First-principles data

mBEEF run on MgY2ZrN4 in I-42m finished: average volume per atom = 16.2 Å³ per atom
DFT (PBEsol) run on BaZnIn₃ in No. 107 finished: average volume per atom = 26.5 Å³ per atom
PET-OMat-S (machine-learned potential) run on In4Al3As2P5 in R3m finished: average volume per atom = 24.7 Å³ per atom
DFT (PBEsol) run on GaPOS₃ in No. 1 finished: average volume per atom = 20.5 Å³ per atom
DFT (r2SCAN) run on Zr3CN in R-3 finished: average volume per atom = 15.0 Å³ per atom
r²SCAN+D3(BJ)-ATM run on K3NaMoWO8 in P3m1 finished: average volume per atom = 16.7 Å³ per atom
hybrid DFT (HSE06) run on Cs₂AgBr in No. 160 finished: average volume per atom = 54.1 Å³ per atom
AM05 run on ordered Zn₀.₅Hg₀.₅Se in No. 65 finished: average volume per atom = 27.2 Å³ per atom
PET-MAD-S 1.6+D3(BJ) (machine-learned potential) run on silicon phosphide in No. 160 finished: average volume per atom = 20.2 Å³ per atom; vs measured: SiP (Cmc21): volume = 20.64 Å³/atom (293 K, diffraction)
HISS run on HfIn2Al in I-4m2 finished: average volume per atom = 20.3 Å³ per atom
hybrid DFT (HSE06) run on titania in No. 14 finished: average volume per atom = 23.9 Å³ per atom; vs measured: TiO2 (P42/mnm): volume = 10.41 Å³/atom (diffraction)
DFT (PBEsol) run on Sn3SiGe4 in Cm, at 0.5 GPa finished: average volume per atom = 26.5 Å³ per atom